DFT results

FeTi2SbO8 (space group C2/m)
functional: r²SCAN+U
E_form: -2.49 eV/atom

ZnTiN2 (space group Cm)
functional: r²SCANh
total magnetic moment per atom: 0.00 μB/atom

OsTe3 (space group Pnnm)
functional: r²SCAN+rVV10
total magnetic moment per atom: 0.00 μB/atom

Ca2AlO4 (space group I4/mmm)
functional: DFT (r2SCAN)
total magnetic moment per atom: 0.14 μB/atom

Zr2Ru6B (110) (space group Fm-3m)
functional: DFT-PBEsol
γ_surf: 2.69 J m⁻²

CaMg(O2)2 (space group R-3), gap: G0W0
functional: the Bethe-Salpeter equation (on r²SCAN's bands, from G0W0's gap)
theoretical energy of the lowest optically active exciton (with Eg from G0W0): 6.22 eV

ZnAlAsSe (space group Pmm2)
functional: r²SCAN+rVV10
theoretical VBM–CBM gap: 1.53 eV

IrTe3 (110) (space group Pca21)
functional: r²SCAN+rVV10
γ_surf: 0.65 J m⁻²

TlCuCd2Sb2Se2S4 (space group I-42m), temperature: 300
functional: Boltzmann equation in the hybrid HSE06
ratio of maximum to minimum directional lattice thermal conductivity at room temperature from the Boltzmann transport equation with HSE06: 1.01
mean phonon Γ/ω (HSE06, 300 K): 6.0 %
off-diagonal share of the phonon thermal conductivity at room temperature calculated with HSE06: 49 %

CaV2O6 (space group C2/m)
functional: DFT (r2SCAN)
mean atomic volume: 12.3 Å3/atom

delafossite CuRhO2 (space group R-3m), temperature: 300
functional: hybrid DFT (HSE06)
BTE-calculated κ_latt in the direction of easiest heat flow at room temperature (DFT-HSE06): 117.57 W/m-K
isotopically pure mean κL at room temperature (HSE06, BTE): 116.04 W/m-K
proportion of heat-carrying phonon scattering due to 4-phonon interactions at room temperature (Peierls-Boltzmann equation, HSE06 hybrid functional): 12.5 %
phonon mean free path at which the normalized cumulative κL reaches 0.5 (BTE with HSE06, T = 300 K): 153.6 nm
κph(300 K) along a from HSE06 Boltzmann transport calculations: 117.57 W/m-K
lattice thermal conductivity along the b axis at room temperature from the Boltzmann transport equation with HSE06: 117.57 W/m-K

CdSn2O5 (space group Cmcm), wavelength: 355, thickness: 2000, diameter: 80, bias: 5, gap: HSE06, bands: semilocal, shift: 0.15
functional: a photodiode's simulation (drift-diffusion from r²SCAN and HSE06, with an input set by hand)
remark: with an input set by hand
photodetector bandwidth: 6.21 GHz
photodiode quantum efficiency (QE) at 355 nm: 99 %
bandwidth-efficiency product: 6.14 GHz
photocurrent density at saturation: 590.1 A/cm²

Pb3SbF9 (space group P4/nmm)
functional: r²SCAN+rVV10
min. optical phonon freq. (Γ point): 36 1/cm
maximum phonon frequency ω_max at Γ (with NAC): 516 1/cm
out-of-plane static dielectric constant: 12.62

Fe2Ni (12-31) (space group P-3m1)
functional: DFT (r2SCAN)
γ_surf: 2.40 J m⁻²

α-BeO (21-30)
functional: r²SCAN+rVV10
γ_surf: 1.85 J m⁻²

LaZnAl3 (space group I4mm)
functional: DFT (r2SCAN)
total magnetic moment per atom: 0.00 μB/atom

Sc5SiS4 (space group I4/m), spin-orbit: if heavy
functional: DFT (r2SCAN)
300 K resistivity of 8-nm-wide square nanowires from r2SCAN, corrected for spin-orbit interaction where applicable: 29.8 micro-ohm cm

InGe2SbTe6 (space group R3), temperature: 300
functional: r²SCAN+rVV10
c-axis phonon thermal conductivity κph at room temperature (Boltzmann transport equation, r²SCAN meta-GGA): 0.74 W/m-K

Ti3SnO8 (space group Immm), (001) surface
functional: r²SCAN+rVV10
γ_surf: 0.93 J m⁻²

TiW (space group Fd-3m)
functional: DFT (r2SCAN)
mass density: 11.93 g/cm³
ΔE vs. competing phases: 36 meV atom⁻¹
cohesion energy: 6.34 eV/atom
Fermi-level density of states: 1.38 per eV per atom

Al2TiO5 (space group Pnnm)
functional: DFT (r2SCAN)
mass density: 3.22 g/cm³
ΔE vs. competing phases: 69 meV atom⁻¹
cohesion energy: 6.50 eV/atom
lab value: Al2TiO5 (phase not stated): density = 3.67 g/cm³ (298 K, orthorhombic)

HoRuB2 (space group Pnma)
functional: isotropic Eliashberg theory in PBEsol
isotropic Eliashberg Tc: 16.6 K

ordered Ga0.5Al1.5O3 (space group R3)
functional: DFT (r2SCAN)
mass density: 4.67 g/cm³
ΔE vs. competing phases: 10 meV atom⁻¹
cohesion energy: 6.06 eV/atom

Li5GeP3 (space group Imm2)
functional: TASK
theoretical difference between the minimum direct gap and the fundamental gap with the TASK functional: 0.03 eV

Cd2SbAs (space group Pca21), temperature: 600, bands: hse06, carriers: electrons, doping: 19
functional: AMSET without the carriers' screening of phonons (r²SCAN's bands fitted to HSE06's, with spin-orbit coupling)
POP share of the total electron scattering rate at 600 K (pure crystal): 89 %
polar optical phonon scattering rate of electrons in the pure crystal at 600 K: 48.9 per ps
σ (AMSET, ne = 10¹⁹ cm⁻³, T = 600 K): 205 S/cm
n-type Seebeck coefficient S (10¹⁹ cm⁻³, 600 K, AMSET): -346 μV K⁻¹

CuPdO2 (space group Pmna), temperature: 300, mass of: O, mass: 40.0
functional: Boltzmann equation in r²SCAN+U, with O's mass set to 40
average phonon linewidth-to-frequency ratio at room temperature from the r2SCAN+U Boltzmann transport equation with the mass of one element modified: 0.50 %
fraction of κL due to wave-like tunneling at room temperature from the r2SCAN+U Boltzmann transport equation with one element's atomic mass altered: 0.00 %
relative contribution of four-phonon processes to the scattering of heat-carrying modes at room temperature, from the r²SCAN+U Boltzmann transport equation with the atomic mass of one element modified: 9.0 %
phonon mean free path at 50% cumulative lattice thermal conductivity at room temperature (BTE, r2SCAN+U, one element's mass changed): 100.3 nm

CaFe3Ti4O12 (space group R3)
functional: r²SCAN+U
remark: the magnetic order is undecided
largest site-resolved magnetic moment: 3.43 μB
magnetic polarization J: 0.67 T
magnetic energy difference ΔE = E_other − EFM (lowest-energy other order): 0.0 meV per magnetic atom
lab value: CaFe3Ti4O12 (Im-3): ordered moment = 3.78 μB (for Fe, 1.5 K, neutron powder diffraction)

YSc2N (space group P63/mmc)
functional: DFT (r2SCAN)
G-modulus: 45 GPa
Young's modulus: 113 GPa

Cs3Bi (space group Fm-3m)
functional: hybrid DFT (HSE06)
theoretical VBM–CBM gap: 0.96 eV
lab value: band gap = 0.55 eV (β)

Rb4Pd (space group P63/m)
functional: r²SCAN+rVV10
mean atomic volume: 65.2 Å3/atom

NaIn4Se5 (space group I4/m)
functional: DFT (r2SCAN)
total magnetic moment per atom: 0.00 μB/atom

TiSnO4 (space group Cmmm)
functional: DFT (r2SCAN)
bulk modulus B: 221 GPa